First-principles data

Calculations on a substitutional scandium impurity at the barium site (10-fold site) in Ba3SiO5 in I4/mcm (1 out of 12) with evGW0@r2SCAN yield a calculated max. energy gap near E_F of 2.978 eV and a calculated occupied-unoccupied gap of 2.218 eV. Calculations on Hf3N2O3 in Cmc2_1 with HSE06 yield a calculated max. energy gap near E_F of 4.593 eV and a calculated occupied-unoccupied gap of 4.593 eV. Calculations on a neutral cadmium interstitial in CdZnSeTe in R3m (supercell of 28 atoms) with HISS yield a calculated max. energy gap near E_F of 1.390 eV and a calculated occupied-unoccupied gap of 1.390 eV. Calculations on a substitutional phosphorus impurity at the oxygen site (site 1 of 4) in Rb2Se2O7 in C2/c (1 out of 28) with DSH yield a calculated max. energy gap near E_F of 5.383 eV, a calculated occupied-unoccupied gap of 5.383 eV, a total spin magnetic moment of the cell of 1 Bohr magnetons and a largest local spin magnetic moment μ_spin of 0.545 Bohr magnetons. With PBE0, we obtain for MgCd2Te3 in P2_1 a calculated max. energy gap near E_F of 2.671 eV and a calculated occupied-unoccupied gap of 2.671 eV. With HSE06+D3(BJ), we obtain for a neutral bismuth-site vacancy (site 1 of 3) in Sc2Bi3SbTe9 in P1 (supercell of 30 atoms) a calculated max. energy gap near E_F of 0.778 eV and a calculated occupied-unoccupied gap of 0.000 eV. Calculations on a neutral tin-site vacancy (site 1 of 2) in PbSn4Te5 in C2/m (supercell of 30 atoms) with PBEsol yield a calculated max. energy gap near E_F of 0.238 eV and a calculated occupied-unoccupied gap of 0.000 eV. Calculations on a neutral scandium-site vacancy in Na2LiScCl6 in R3 (supercell of 40 atoms) with LDA yield a calculated max. energy gap near E_F of 2.526 eV and a calculated occupied-unoccupied gap of 0.602 eV. With HSE06, we obtain for a neutral zinc-site vacancy (site 4 of 4) in CdZn2Te3 in P3m1 (supercell of 36 atoms) (remark: doubtful: the moment doesn't fit the electron count, so bands are partly filled on this k-mesh) a calculated max. energy gap near E_F of 1.391 eV, a calculated occupied-unoccupied gap of 0.000 eV, a total spin magnetic moment of the cell of 0.999 Bohr magnetons and a largest local spin magnetic moment μ_spin of 0.142 Bohr magnetons. Experimentally, undoped CuGeO3 (orthorhombic chain germanate, Pmma) has a band gap of 3.5 eV (optical absorption). With HSE12s, we obtain for Te substituting for Ge in orthorhombic CuGeO3 in Pmma (1 in 6) (remark: not the ground state) a calculated max. energy gap near E_F of 2.998 eV, a calculated occupied-unoccupied gap of 2.998 eV, a total spin magnetic moment of the cell of 6 Bohr magnetons and a largest local spin magnetic moment μ_spin of 0.836 Bohr magnetons. Calculations on a substitutional cadmium impurity at the thallium site in KTl2TaSe4 in I-42m (25% Cd doping) with N12-SX (remark: doubtful: a hybrid seldom loses a moment, so this one has probably kept a false state from its start) yield a calculated max. energy gap near E_F of 1.164 eV, a calculated occupied-unoccupied gap of 0.000 eV, a total spin magnetic moment of the cell of 0.000 Bohr magnetons and a largest local spin magnetic moment μ_spin of 0.000 Bohr magnetons. Calculations on a neutral F vacancy in Cs2CdNiF6 in Fm-3m (30-atom cell) with HSE06 (remark: not the ground state) yield a calculated max. energy gap near E_F of 2.586 eV, a calculated occupied-unoccupied gap of 0.645 eV, a total spin magnetic moment of the cell of 5 Bohr magnetons and a largest local spin magnetic moment μ_spin of 1.805 Bohr magnetons. In the lab, BaTiO3 (perovskite, P4mm) shows a band gap of 3.3 eV (approximate). With HSE06, we obtain for BaTiO3 in C222_1 a calculated max. energy gap near E_F of 3.609 eV and a calculated occupied-unoccupied gap of 3.609 eV. With PBEsol, we obtain for Ag substituting for Cd in Cd2Si2PAs3 in C2 (1 in 8) a calculated max. energy gap near E_F of 0.858 eV and a calculated occupied-unoccupied gap of 0.000 eV. Calculations on a substitutional gallium impurity at the cadmium site (site 3 of 5) in Cd5Hg2S6Se in Imm2 (1 out of 10) with HSE06 yield a calculated max. energy gap near E_F of 0.650 eV and a calculated occupied-unoccupied gap of 0.000 eV. Measurements on undoped InSe (P-6m2) find a band gap of 1.31 eV (4 K, near-band-edge photoluminescence peak). With r2SCAN+D3(BJ), we obtain for a substitutional scandium impurity at the indium site (site 1 of 2) in ε-InSe (1 out of 16) a calculated max. energy gap near E_F of 0.843 eV and a calculated occupied-unoccupied gap of 0.843 eV.